First-principles data

Task: estimate the GFN1-xTB (tight binding) result for NbW2MoSe8 [P-6m2].
Answer: bulk modulus 52 GPa

Q: What does HSEsol give for Mn₄O₃S₃ [R32] (+1.5% isotropic strain within the (0001) plane)?
A: The max. atomic spin moment m_s is 4.448 Bohr magnetons.

Q: What does DFT (PBEsol) give for Mg₄VN₄ [P4̄3m] (+2.4% isotropic strain within the (001) plane)?
A: The atomic volume is 13 Å³/atom.

Q: What does DFT-LDA give for CrTi₃MoN₅ [I4mm] (remark: not the ground state)?
A: The electronic DOS in a window of about ±0.2 eV centered on the Fermi energy is 0.452 states/eV per atom, the electron spin polarization in an energy window around E_F is -1.82 % and the max. atomic spin moment m_s is 2.156 Bohr magnetons.

Q: What does DFT (PBE) give for EuGe2-type barium disilicide (-1.5% isotropic strain within the (0001) plane)?
A: The unit-cell edge length a is 4.009 Å, the length of lattice vector c is 5.399 Å, the density ρ is 4.277 g cm⁻³, the average distance from each atom to its closest neighbor is 2.711 Å, the smallest first-neighbour distance of silicon is 2.418 Å and the longest center-to-vertex distance in the Si coordination polyhedron is 2.418 Å.
In experiments on BaSi2 (high-pressure form, EuGe2 type, P-3m1), the density is 4.26 g/cm³. In experiments on unstrained BaSi2 (P-3m1), a = 4.065, c = 5.347 Å (polycrystal, powder XRD).

Task: estimate the PBE+D3(BJ) result for Sn4S5Te3 [Cm] (-1.5% biaxial strain in the (100) plane).
Answer: atomic volume 26 Å³/atom

Task: estimate the rev-vdW-DF2 result for YGa₃ [Pm3̄m].
Answer: electronic DOS in a window of about ±0.2 eV centered on the Fermi energy 0.402 states/eV per atom, arithmetic mean of the Voigt and Reuss shear moduli 39.02 GPa, E_VRH 98.64 GPa, elastic stiffness constant C11 120.2 GPa, elastic stiffness constant C12 44.33 GPa and elastic stiffness constant C44 39.75 GPa

Q: What does DFT (PBEsol) give for CoAgCu₂ [Pmm2]?
A: The atomic volume is 13 Å³/atom.